First-principles data

compound  space group  system  functional  remark  result  experiment
Nb3V2Cr  Cmmm, orthorhombic  -  r²SCAN-L  -  DOS near E_F (about ±0.4 eV) 1.442 states/eV per atom  -
CaMg7SeSTe6  Pm  -  DFT (PBEsol)  -  CBM effective mass 0.20 m_0  -
GaAl2NP2  Imm2, orthorhombic  at a pressure of 3 GPa  DFT (PBEsol)  -  calculated E_gap 0.40 eV  -
Ac4Se3SBr4  I-42m, tetragonal  -  DFT (PBEsol)  -  direction-averaged optical dielectric constant 5.320; n_avg (long-wavelength limit, mean over directions) 2.307; Δn (n_e − n_o) -0.125  -
Sc2AlGaN4  C2/m, monoclinic  biaxial ε_∥ = +1.2%, (001) plane  DFT (r2SCAN)  without LO-TO splitting  highest Γ-point phonon frequency 673 cm⁻¹  -
MgTiZn2  Fm-3m, cubic  -  TPSS  -  DOS near E_F (about ±0.2 eV) 0.512 states/eV per atom; average Fermi velocity 3.464 10⁵ m/s  -
YZn4Ag  F-43m, cubic  lattice fixed to that of YPd4Ag  WC  -  DOS near E_F (about ±0.2 eV) 0.521 states/eV per atom  -
MoPt2  I4/mmm, tetragonal  -  DFT (r2SCAN)  -  lowest zone-center optical phonon frequency (negative if imaginary) 71.60 cm⁻¹  -
Sn3Ge5  P-4m2, tetragonal  biaxial ε_∥ = -0.75%, (110) plane  rSCAN  -  calculated E_gap 0.00 eV  -
K2AuBr2Cl2  Cmmm, orthorhombic  biaxial ε_∥ = -1%, (001) plane  DFT (r2SCAN)  -  maximum first-shell bond length around potassium 3.395 angstrom; strain along the (001) plane normal 0.582 %  -
AgScGeS4  I-4, tetragonal  lattice fixed to that of AgAlGeS4  DD-r²SCANH  -  calculated E_gap 3.08 eV  -
β-Bi2Ti4O11  -  -  PET-OMat-S (machine-learned potential)  -  average volume per atom 12.6 A^3/atom  volume = 12.24 Å³/atom (diffraction)
Na3AuSe2  R-3c, rhombohedral  -  DFT (PBEsol)  -  directionally averaged hole effective mass (harmonic mean) 0.973 m_0; Voigt–Reuss–Hill shear modulus 11.88 GPa; aggregate Young's modulus Y (VRH) 30.86 GPa; elastic constant C11 36.44 GPa; elastic constant C12 17.56 GPa  -
K2TlPBr6  R-3  -  optPBE-vdW  -  average volume per atom 36.4 A^3/atom  -
Ag7In  Fm-3m, cubic  -  DFT (r2SCAN)  -  electrical resistivity at 300 K 4.3 uOhm cm  -
Cu6Ga2N  Fm-3m  -  PET-OMAD-S (machine-learned potential)  -  longitudinal acoustic velocity (polycrystalline average) 4.591 km s⁻¹; transverse sound velocity v_t of the polycrystalline aggregate 1.922 km s⁻¹; elastic Debye temperature θ_D 284.0 K  -
VPd2Ag  P4/mmm, tetragonal  -  DFT (PBEsol)  -  DOS near E_F (about ±0.2 eV) 0.924 states/eV per atom; average Fermi velocity 3.460 10⁵ m/s; Voigt–Reuss–Hill shear modulus 67.57 GPa; aggregate Young's modulus Y (VRH) 180.0 GPa; elastic constant C11 302.3 GPa; elastic constant C12 96.48 GPa  -
TlGaCl6  R-3, rhombohedral  -  BLYP  -  CBM effective mass 0.46 m_0  -
ScInGa2N4  R-3m  +1.2% biaxial strain in the (0001) plane  PET-OMAD-S (machine-learned potential)  -  average volume per atom 10.8 A^3/atom  -
Cd2Hg2ZnTe5  Imm2, orthorhombic  -  DFT (r2SCAN)  -  calculated E_gap 0.45 eV  -
CoPt2Cu  C2/m, monoclinic  -  PBEsol+DMFT  -  largest lasting magnetic moment of any d shell in the paramagnetic regime 1.739 μ_B; largest instantaneous d-shell moment m_inst 1.927 μ_B  -
ZnIn2SnN4  I-4, tetragonal  [100]–[001] shear strain: +4.5%  PET-OMat-S+D3(BJ) (machine-learned potential)  -  strain energy 8.169 meV atom⁻¹; shear component of the stress tensor 3.952 GPa  -
BaSrCa2Li  P4/mmm, tetragonal  -  HSE12  -  calculated E_gap 0.00 eV  -
Al5P3Sb2  R3m, rhombohedral  lattice fixed to that of Ga5P3Sb2  PBEsol0  -  calculated E_gap 1.25 eV  -
Ti2BN  Cmcm, orthorhombic  -  DFT (PBEsol)  -  DOS near E_F (about ±0.2 eV) 0.360 states/eV per atom  -
TiV5W2  I4/mmm, tetragonal  -  DFT (PBEsol)  -  lowest zone-center optical phonon frequency (negative if imaginary) 138.5 cm⁻¹; ρ_ab (phonon-limited, 300 K) 20.49 uOhm cm; phonon contribution to the c-axis resistivity at 300 K 20.02 uOhm cm; electron-phonon interaction constant lambda 0.915; electron mean free path at 300 K 2.587 nm  -
VCo3Al2  P4/mmm, tetragonal  -  HISS  doubtful  average volume per atom 12.2 A^3/atom  -
Ca6Si2O  Fm-3m, cubic  -  SG4  -  average volume per atom 23.7 A^3/atom  -
Hf4AsGaN2  P-6m2  -  DFT-LDA  doubtful: it includes the strain energy of another functional's geometry  ΔH_f -1.42 eV/atom  -
Mg4SeTe3  R3m, rhombohedral  biaxial ε_∥ = -1.6%, (0001) plane  MACE-MPA-0 (machine-learned potential)  -  average volume per atom 31.7 A^3/atom  -
AuAlS2  I-42d  -  DFT (r2SCAN)  doubtful  direction-averaged optical dielectric constant 6.747; n_avg (long-wavelength limit, mean over directions) 2.598  -
Ta3WAs4  C2, monoclinic  -  DFT (PBEsol)  -  DOS near E_F (about ±0.2 eV) 0.419 states/eV per atom  -